Simulation summary

* tetragonal ThCu2Sn2 (P4/nmm), -2% isotropic strain within the (001) plane: GGA-PBEsol volume 19.9 Å³/atom
* monoclinic MnPS3 (C2/m): r²SCAN+rVV10 volume 20.3 Å³/atom
* wurtzite InN (P6_3mc): PET-OMat-S (machine-learned potential) volume 16.1 Å³/atom; vs measured: volume 15.39 Å³/atom (diffraction)
* monoclinic TaNbO5 (C2/m), uniaxially strained by -2.4% along [010]: r²SCAN volume 13.6 Å³/atom
* monoclinic AuNaTe4 (P2/c), at 8 gigapascals: r²SCAN volume 26.3 Å³/atom
* trigonal SnSi2Ge3 (P3m1), uniaxially strained by +2.4% along [1-100]: PET-OMAD-S (machine-learned potential) volume 23.8 Å³/atom
* Pt2Si3 (P63/mmc), +0.8% biaxial strain in the (0001) plane: RPBE volume 16.6 Å³/atom
* hexagonal V2NbN3 (P-6), +1.5% isotropic strain within the (0001) plane: rSCAN volume 10.3 Å³/atom
* orthorhombic ScCuSTe (Pmm2): rSCAN volume 21.7 Å³/atom
* c-BP: GGA-PBE volume 11.8 Å³/atom; vs measured: volume 11.77 Å³/atom (diffraction)
* rhombohedral Pb2SSe (R-3m): PET-OMat-S (machine-learned potential) volume 28.5 Å³/atom
* tetragonal YAu2P2 (I4/mmm): SevenNet-l3i5 (machine-learned potential) volume 18.7 Å³/atom